Calculated properties

tetragonal GaV₂O₄ (I4₁/amd, no. 141) | r2SCAN+U | V/N: 10.5 A^3/atom
orthorhombic HfTaB₂ (Pmmn, no. 59), nonmagnetic calculation | r²SCAN | V/N: 12.0 A^3/atom
trigonal Sb₂Se (P3̄m1, no. 164) | r2SCAN+D4 | V/N: 29.2 A^3/atom
LaRhGe2 (Cmcm) | r²SCAN | V/N: 20.7 A^3/atom
orthorhombic Nb₂Pd (Fmmm, no. 69) | r²SCAN | V/N: 16.8 A^3/atom
tetragonal ordered AgGa₀.₅Al₀.₅S₂ (I4̄, no. 82) | r²SCAN | V/N: 21.4 A^3/atom
SrO2 (Immm) | r²SCAN | V/N: 15.2 A^3/atom [experiment: SrO2 (I4/mmm): volume 13.76 Å³/atom (diffraction)]
orthorhombic MgTa₂O₆ (Pbcn, no. 60) | r²SCAN | V/N: 11.3 A^3/atom [experiment: MgTa2O6 (P42/mnm): volume 11.38 Å³/atom (diffraction)]